Computed values

monoclinic CsBe4As2P [C2/m, #12] by SevenNet-0 (machine-learned potential) => elastic constant C44 18.59 GPa, VRH Poisson's ratio 0.292, longitudinal sound speed in the polycrystalline material 4.145 km/s, S-wave velocity of the polycrystalline material 2.247 km/s, Θ_D (elastic) 283.8 K
orthorhombic TiTa2NiAl8 [Pmm2, #25] by PET-OMat-S (machine-learned potential) => Voigt–Reuss–Hill shear modulus 69.72 GPa, VRH Young's modulus 175.7 GPa, VRH Poisson's ratio 0.260, longitudinal sound speed in the polycrystalline material 5.925 km/s, S-wave velocity of the polycrystalline material 3.373 km/s, Θ_D (elastic) 448.1 K
rhombohedral IrCo2NiGa4 [R-3m, #166] by MACE-MPA-0 (machine-learned potential) => elastic constant C44 38.03 GPa, VRH Poisson's ratio 0.381, longitudinal sound speed in the polycrystalline material 4.819 km/s, S-wave velocity of the polycrystalline material 2.117 km/s, Θ_D (elastic) 304.3 K
tetragonal VMn2 [I4/mmm, #139] by OFR2 => atomic volume 11.2 Å³ per atom
PtNi2Ge4 [R-3m], +2.4% biaxial strain in the (0001) plane by PET-OMat-S (machine-learned potential) => atomic volume 16.2 Å³ per atom
TiPdNi4 [F-43m] by PBEsol => atomic volume 11.8 Å³ per atom
tetragonal Au7Cu [I4/mmm, #139] by HISS (remark: doubtful) => mean density of states in a window of roughly ±0.2 eV centred on E_F 0.224 states/eV per atom
Be3CdZn3S7 [R3m] by HSE06 => calculated energy band gap 2.98 eV
KCaPO4 [P21/c] by LDA (remark: doubtful) => directionally averaged hole effective mass (harmonic mean) 5.974 mₑ
rhombohedral CsTcF6 [R-3m, #166] by PBEsol => atomic volume 18.4 Å³ per atom
tetragonal PdNiSn2 [P4mm, #99] by revTPSS => mean density of states in a window of roughly ±0.2 eV centred on E_F 0.381 states/eV per atom, average electron speed at the Fermi level 6.165 10⁵ m/s
monoclinic Cd2HgZnTe4 [Cm, #8], +3% shear deformation between [001] and [010] by HSE06 => calculated energy band gap 1.07 eV
rock-salt CdS [Fm-3m], +1.2% biaxial strain in the (111) plane by PET-MAD-S 1.6 (machine-learned potential) => atomic volume 20.5 Å³ per atom [experiment: unstrained CdS (F-43m): volume 24.81 Å³/atom (diffraction)]
Hf2TeOH2Br2 [Pm] by DD-RSH-CAM => strong optical absorption onset E_onset at 10 μm⁻¹ 2.922 eV, R at 589 nm 21.58 %, 589 nm refractive index 2.735, k at 589 nm 0.003, 193 nm refractive index 2.402, k at 193 nm 1.689
HfSc2Pt2Ag3 [Amm2] by r2SCAN => atomic volume 18.9 Å³ per atom
triclinic Na2Sb2TeSe3 [P1, #1] by SCAN (remark: doubtful) => directionally averaged hole effective mass (harmonic mean) 0.437 mₑ